Calculated properties

SbSe$_{2}$ (space group C2/m), ε$_{biax}$ = +3% in the (001) plane, all other strains zero by r²SCAN+D3(BJ) → calculated band gap E$_{g}$ 0.92 eV
Y3ScO6 (space group R3), +1.6% uniaxial strain along [0001] by LDA → calculated band gap E$_{g}$ 4.49 eV
AgCsSe (space group Cmcm) by PBEsol0 → calculated band gap E$_{g}$ 3.41 eV
delta2-MoN, +1.8% shear deformation between [11$\bar{2}$0] and [1$\bar{1}$00] by MS2 → calculated band gap E$_{g}$ 0.00 eV [expt.: unstrained MoN (P63mc): band gap 0 eV (a metal, no gap)]
InPbSb (space group P63mc) by PBEsol → calculated band gap E$_{g}$ 0.00 eV
AgC$_{2}$N$_{3}$ (space group Pnma), +1.2% isotropic strain within the (100) plane by HSE12s → calculated band gap E$_{g}$ 4.97 eV
TiZr$_{2}$S$_{2}$Se$_{4}$ (space group P3m1), -1% isotropic strain within the (0001) plane by HSEsol → calculated band gap E$_{g}$ 0.34 eV
GeBiSe (space group C2/m) by B3PW91 (remark: doubtful) → calculated band gap E$_{g}$ 0.66 eV
CaCoNiGe2 (space group I-4m2), -3% biaxial strain in the (001) plane, other dimensions held by PBEsol → calculated band gap E$_{g}$ 0.00 eV
GeSiO$_{3}$ (space group Pm$\bar{3}$m) by HSEsol → calculated band gap E$_{g}$ 3.43 eV
cotunnite (PbCl$_{2}$) (space group Pnma), +0.75% shear deformation between [010] and [100] by HSE06 → calculated band gap E$_{g}$ 4.86 eV [expt.: PbCl2 (Pnma): band gap 4.86 eV (probably a direct gap, at an unstated temperature, from optical spectra, on microcrystals embedded in NaCl)]
Sn$_{2}$PbSe$_{3}$ (space group Immm) by WC → calculated band gap E$_{g}$ 0.00 eV